Computed values

formula & symmetry & case & theory & remark & result & measured \\
\hline
Hf5TaRu6 & Immm & neutral Ru-on-Hf antisite (site 2 of 3), 24-atom cell & HSE12s & - & electronic density of states near the Fermi level (within about 0.4 eV) 0.343 states/eV per atom & - \\
orthorhombic YMoN3 & Ama2 & (010) surface plane, 14.4 Å film & HSE06 & - & calculated direct gap E_g,dir 2.498 eV & - \\
CaCo6As4 & P-6m2 & Fe substituting for Co (11-fold site), 1 in 18 & r²SCAN & - & unit-cell edge length a 6.800 Å; lattice constant c 3.701 Å; mean dopant–neighbour distance over the 11 closest atoms 2.634 Å; relative variation of the volume per atom 3.722 % & - \\
GaTaO4 & I41md & (100) surface, 9.8 Å film & r²SCAN & - & surface energy σ 1.18 J/m2 & - \\
Mg2SeTe & P4/mmm & (110) surface, 8.6 Å film & HSE06 & - & CBM depth below vacuum 3.83 eV & - \\
NaInSi2O6 clinopyroxene & - & - & r²SCAN & - & volume 11.6 Å3/atom & volume = 11.59 Å³/atom (diffraction) \\
Hf4ZnN2 & P21/m & neutral Hf vacancy (3-fold site), 28-atom cell & SCAN+rVV10 & - & electronic density of states near the Fermi level (within about 0.4 eV) 0.387 states/eV per atom & - \\
Ta2PdC & R-3m & - & HISS & - & electronic density of states near the Fermi level (within about 0.4 eV) 0.443 states/eV per atom & - \\
tetragonal NaBGeO4 & I-4 & (100) surface plane, 12.1 Å film & r²SCAN & - & CBM depth below vacuum 3.92 eV & - \\
trigonal YIrZn & P31m & neutral Y on the Ir site (next to 3 Y and 6 Zn), 27-atom cell, from the pure elements & TM & doubtful: it includes the strain energy of another functional's geometry & E_f 2.73 eV & - \\
trigonal Ba3FeSb2O6 & P-3m1 & - & HSE06 & not the ground state & electronic density of states near the Fermi level (within about 0.4 eV) 0.191 states/eV per atom; DOS spin polarization near E_F 11.96 %; highest spin moment of any atom 3.567 Bohr magnetons & - \\
LaAuSi & P63/mmc & neutral Si vacancy, 24-atom cell, from the pure elements & r²SCAN & - & E_f 2.05 eV & - \\
monoclinic Cd4SSe3 & C2/m & (010) surface plane, 3.9 Å film & r²SCAN & - & mean distance to the closest neighbouring atom 2.558 Å; film thickness t from the outermost nuclear positions 2.761 Å; shortest interatomic distance 2.497 Å & - \\
CuPt-ordered InGaSb2 & R3m & (11-20) surface, 8.9 Å film & PBEsol & - & ionisation energy 4.60 eV & - \\
trigonal Y9Al3SO2 & P-3m1 & - & HSE06 & - & electronic density of states near the Fermi level (within about 0.4 eV) 0.541 states/eV per atom; formation energy referenced to the Pm-3m phases of Y3AlO and Y3AlS 8.656 meV/atom & - \\
monoclinic Sn3SiGe2N8 & Cm & - & r²SCAN & - & K_0 214 GPa & - \\